Calculated properties

Formula  Space group  Case  Method  Volume [Å³ per atom]  lab value
Ta<sub>5</sub>Rh  P4/mmm, No. 123  -  r2SCAN meta-GGA  17.3  -
CaCdLaAg  P4mm, No. 99  -  r2SCAN+SOC  27.7  -
ordered In<sub>0.5</sub>Al<sub>0.5</sub>N  R3m, No. 160  under biaxial strain of +1.5% in the (10-10) plane  r2SCAN meta-GGA  13.2  -
Au<sub>3</sub>Rh  Pm-3m, No. 221  -  DFT (PBEsol)  16.1  -
RuCu  P4mm  -  r2SCAN+SOC  12.7  -
Zr<sub>3</sub>S<sub>2</sub>Se<sub>4</sub>  P-3m1, No. 164  under biaxial strain of -2% in the (0001) plane  rVV10+SOC  24.3  -
Y<sub>2</sub>Ir<sub>6</sub>B  Fm-3m, No. 225  -  SevenNet-l3i5 (machine-learned potential)  15.7  -
MnPtF<sub>6</sub>  R-3, No. 148  -  DFT (PBEsol)  13.8  volume = 13.30 Å³/atom (diffraction)
Cu<sub>2</sub>ScGaS<sub>4</sub>  I-4, No. 82  -  r2SCAN meta-GGA  19.7  -
shandite-type Ni<sub>3</sub>In<sub>2</sub>Se<sub>2</sub>  -  at a pressure of 16 GPa  DFT (PBEsol)  14.6  -
Li<sub>2</sub>TlGaTe<sub>4</sub>  I-4, No. 82  under uniaxial strain of -2% in the [001] direction  r2SCAN meta-GGA  32.1  -
ordered Ge<sub>0.5</sub>Si<sub>0.5</sub>C  P-4m2, No. 115  at a pressure of 2 GPa  WC  11.0  -
MoPt<sub>3</sub>  Pmmn, No. 59  under biaxial strain of -1.6% in the (100) plane  MEAM (force field)  14.7  -
NOBrF<sub>4</sub>  I4cm, No. 108  at a pressure of 3 GPa  r2SCAN+D3(BJ)  13.2  -
MgWRh<sub>2</sub>  P4/mmm, No. 123  under biaxial strain of +3% in the (100) plane  r2SCAN meta-GGA  15.4  -
Cr<sub>2</sub>Mn<sub>3</sub>Al  P4/mmm, No. 123  -  rSCAN  11.1  -